Calculated properties

Crystal	Space group	System	Theory	Volume [Å³/atom]	experimental value
tetragonal zirconium niobium carbide (ZrNb6C)	I4/mmm	-	r2SCAN+rVV10	17	-
tetragonal cesium rubidium sodium oxide (CsRbNa2O2)	P4/nmm	-	r²SCAN	19	-
BaFeO4	Pnma	-	r²SCAN	15	volume 15.08 Å³/atom (diffraction)
cubic lanthanum cobalt germanide (LaCoGe)	P213	-	PBE	21	LaCoGe (P4/nmm): volume 20.60 Å³/atom (diffraction)
monoclinic rubidium iron telluride (Rb2Fe3Te4)	P2	-	r2SCAN+rVV10	30	-
monoclinic nickel titanium sulfide (NiTi2S4)	C2/m	-	PBE	16	-
monoclinic Th3C4N2	C2/m	-	r²SCAN	16	-
orthorhombic sodium magnesium chloride (Na2MgCl4)	Pbam	-	r2SCAN+rVV10	22	-
tetragonal tantalum niobium silicide (TaNbSi)	P4/mbm	-	PBE	16	-
CuPt-type InGaP2	-	-	r2SCANh	23	-
Mn2NiSi6	Cmmm	no spin	PBE	13	-
tetragonal gadolinium magnesium antimonide (Gd2MgSb4)	P-4m2	-	r2SCAN+rVV10	28	-
monoclinic SrEu(SO3)2	Pm	-	r²SCAN	14	-
monoclinic barium strontium tin sulfide (BaSrSnS4)	P21/m	-	r2SCAN+rVV10	28	-
tetragonal Na4ReO4N	I4	-	r²SCAN	13	-
trigonal potassium vanadium molybdenum chloride (KVMoCl6)	P3	-	r2SCAN+rVV10	27	-